UTaO5F in P-1 / DFT-r2SCAN / atomic volume: 15.1 Å^3/atom
Y4Ni2CdSn in I4/mcm / BEEF-vdW / atomic volume: 24.4 Å^3/atom
GaO₇SbY₂ in Imma / DFT-r2SCAN / atomic volume: 12.0 Å^3/atom
OSe₃W in C2/c / r2SCAN+rVV10 / atomic volume: 25.1 Å^3/atom
CoGa₄GeTi in P4/mmm / DFT-PBE / atomic volume: 15.7 Å^3/atom
AlLi₂Pt in F4̄3m / DFT-r2SCAN / atomic volume: 13.6 Å^3/atom; vs lab value: volume = 13.47 Å³/atom (diffraction)
As₂Na₂Th in P6₃/mmc / DFT-r2SCAN / atomic volume: 26.4 Å^3/atom
TiNiSi-type LaPtSn in Pnma / r2SCAN+rVV10 / atomic volume: 23.8 Å^3/atom; vs lab value: volume = 23.63 Å³/atom (diffraction)
zinc-blende beryllium selenide in F4̄3m / r2SCAN+rVV10 / atomic volume: 17.1 Å^3/atom
FeSi-type AlPt / DFT-r2SCAN / atomic volume: 14.5 Å^3/atom
rutile titanium dioxide / DFT-r2SCAN / atomic volume: 10.4 Å^3/atom; vs lab value: volume = 10.40 Å³/atom (diffraction)
sodium trithiophosphate in Cmc2₁ / DFT-r2SCAN / atomic volume: 21.3 Å^3/atom; vs lab value: volume = 20.36 Å³/atom (diffraction)
Au₂Ba in P6/mmm / DFT-r2SCAN / atomic volume: 28.4 Å^3/atom; vs lab value: volume = 27.44 Å³/atom (diffraction)
Ca5Pt2Bi in I4/mcm / DFT-PBE / atomic volume: 28.7 Å^3/atom
NiSb₄Sm₂ in P4̄m2 / DFT-r2SCAN / atomic volume: 25.8 Å^3/atom
BaIr₂Sn₂ in P4/nmm / DFT-PBE / atomic volume: 23.7 Å^3/atom
BaH₄Ra in Pmc2₁ / DFT-r2SCAN / atomic volume: 19.5 Å^3/atom
Mg2NH in Pmmn / DFT-r2SCAN / atomic volume: 11.1 Å^3/atom
LiS₄Ti₂ in P3m1 / r2SCAN+rVV10 / atomic volume: 17.4 Å^3/atom
Ge₂PtSnTh₂ in Imm2 / r2SCAN+rVV10 / atomic volume: 23.5 Å^3/atom
LiBr·H₂O in Amm2 / DFT-r2SCAN / atomic volume: 15.0 Å^3/atom; vs lab value: LiH2BrO (Cmcm): volume = 12.80 Å³/atom (diffraction)
Cs4PdPtC4 in P-3m1 / r2SCAN+rVV10 / atomic volume: 28.5 Å^3/atom
antiperovskite Li3OBr in Pm-3m / DFT-r2SCAN / atomic volume: 12.3 Å^3/atom; vs lab value: volume = 13.35 Å³/atom (diffraction)
Cs3C8 in R-3m / DFT-r2SCAN / atomic volume: 30.5 Å^3/atom
Ag₄Ba₃S₅ in P1̄ / r2SCAN+rVV10 / atomic volume: 25.6 Å^3/atom
Al₈Cu₄Zr in I4/mmm / DFT-r2SCAN / atomic volume: 14.5 Å^3/atom
KScTe₂ in R3̄m / r2SCAN+rVV10 / atomic volume: 31.9 Å^3/atom
La₂Os in I4/mmm / DFT-PBE / atomic volume: 25.0 Å^3/atom
LiMgNaS₂ in P3m1 / DFT-HSE06 / atomic volume: 19.5 Å^3/atom
Ga₇Pd₃ in Im3̄m, spin polarization neglected / DFT-r2SCAN / atomic volume: 16.9 Å^3/atom
La₄NNi in Cmcm / DFT-r2SCAN / atomic volume: 26.3 Å^3/atom
rock-salt TaC in Fm-3m / DFT-PBE / atomic volume: 11.2 Å^3/atom; vs lab value: volume = 11.04 Å³/atom (diffraction)